Computed values

Q: What does optB86b-vdW give for AgAl5 (space group C2/m)?
A: The V/N is 16.6 Å³/atom.

Task: estimate the HISS result for Zr3Cu4Ge2 (space group P-62m, #189).
Answer: V/N 15.9 Å³/atom

Measurements on unstrained ZnS (16-layer polytype, P63mc) find a volume of 19.78 Å³/atom (diffraction).
Task: estimate the r2SCAN+D3(BJ) result for zinc sulfide (space group P63mc, #186) (+1% biaxial strain parallel to (0001)).
Answer: V/N 19.5 Å³/atom

Task: estimate the DFT-LDA result for NbTiC2 (space group P4/mmm, #123).
Answer: V/N 10.3 Å³/atom

Task: estimate the HSE result for Rb4ClBr3 (space group Pm-3m, #221) (+2.4% axial strain in the [110] direction).
Answer: V/N 41.5 Å³/atom

Task: estimate the SevenNet-l3i5 (machine-learned potential) result for Rb2TeO2F4 (space group I4/m) (-0.8% uniaxial strain along [001]).
Answer: V/N 20.7 Å³/atom

Q: What does GGA-PBEsol give for In2Al2S2TeSe (space group Pm)?
A: The V/N is 23.9 Å³/atom.

Task: estimate the r²SCAN result for Sn3Si2Ge (space group Imm2, #44) (-1.5% biaxial strain parallel to (001)).
Answer: V/N 27.0 Å³/atom

Task: estimate the PET-OMat-S (machine-learned potential) result for NaIrSe2 (space group R3m, #160).
Answer: V/N 21.3 Å³/atom

Measurements on VB (Cmcm) find a volume of 9.43 Å³/atom (diffraction).
Task: estimate the PET-OMAD-S (machine-learned potential) result for CrB-type vanadium monoboride.
Answer: V/N 8.9 Å³/atom

Q: What does GGA-PBEsol give for Ti2VW (space group Fm-3m)?
A: The V/N is 15.3 Å³/atom.

Experiment gives unstrained PdF4 (Fdd2) a volume of 12.57 Å³/atom (diffraction).
Q: What does r²SCAN give for PdF4 (space group Fdd2) (+2.4% biaxial strain in the (001) plane)?
A: The V/N is 12.7 Å³/atom.

Measurements on TiSe2 (P-3m1) find a volume of 21.60 Å³/atom (diffraction).
Task: estimate the rVV10 result for 1T-titanium diselenide (space group P-3m1, #164).
Answer: V/N 22.4 Å³/atom

Experimentally, MgS (Fm-3m) at ambient pressure has a volume of 17.61 Å³/atom (diffraction).
Q: What does GGA-PBEsol give for magnesium sulfide (space group P63mc, #186) (under an applied pressure of 10 GPa)?
A: The V/N is 19.8 Å³/atom.

Task: estimate the DFT-LDA result for Na2MgBrClI2 (space group Immm).
Answer: V/N 29.3 Å³/atom

Q: What does PET-MAD-S 1.6+D3(BJ) (machine-learned potential) give for LiNa2CuO2 (space group I4/mmm)?
A: The V/N is 13.5 Å³/atom.

Task: estimate the TM result for CsRbAgCl7 (space group I-4m2, #119).
Answer: V/N 29.1 Å³/atom

Task: estimate the r²SCAN result for Mg2NbPd3 (space group P4/mmm, #123).
Answer: V/N 15.7 Å³/atom

Q: What does MACE-MPA-0 (machine-learned potential) give for Ni5PtRh2 (space group I4/mmm, #139)?
A: The V/N is 12.6 Å³/atom.

Q: What does DFT-LDA give for CuInCl4 (space group I-4, #82)?
A: The V/N is 23.3 Å³/atom.

Q: What does r²SCAN give for Ba2AlAsO6 (space group Fm-3m, #225)?
A: The V/N is 11.8 Å³/atom.

Q: What does r²SCAN give for AgNaSn2Cl6 (space group R3)?
A: The V/N is 29.5 Å³/atom.

Task: estimate the GGA-PBEsol result for TiCoCuAl (space group Pmmm, #47).
Answer: V/N 12.7 Å³/atom

Q: What does DFT-LDA give for ZrSn3Se8 (space group R-3m, #166)?
A: The V/N is 24.8 Å³/atom.

In experiments on KBr (Fm-3m), the volume is 35.94 Å³/atom (diffraction).
Task: estimate the PET-OMAD-S+D3(BJ) (machine-learned potential) result for potassium bromide (space group Cmcm, #63).
Answer: V/N 41.1 Å³/atom

Task: estimate the GGA-PBEsol result for CdSnPAs (space group Cc, #9).
Answer: V/N 26.4 Å³/atom

Measurements on CdSe (P63mc) find a volume of 28.05 Å³/atom (diffraction).
Task: estimate the optB88-vdW result for zinc-blende cadmium selenide (space group F-43m, #216).
Answer: V/N 29.6 Å³/atom

Task: estimate the OFR2 result for ZrTiCo2Si2 (space group Imma, #74).
Answer: V/N 13.9 Å³/atom

Task: estimate the r²SCAN result for ZnHgTe2 (space group P3m1) (-1.5% biaxial strain in the (11-20) plane).
Answer: V/N 31.5 Å³/atom

Q: What does r²SCAN give for RuRh3 (space group Pmmm, #47)?
A: The V/N is 13.7 Å³/atom.

Task: estimate the HISS result for Pb2SnSTe2 (space group P3m1) (at 6 GPa).
Answer: V/N 27.8 Å³/atom

Q: What does rVV10 give for WSeTe (space group C2/m, #12) (-3% biaxial strain parallel to (100))?
A: The V/N is 23.9 Å³/atom.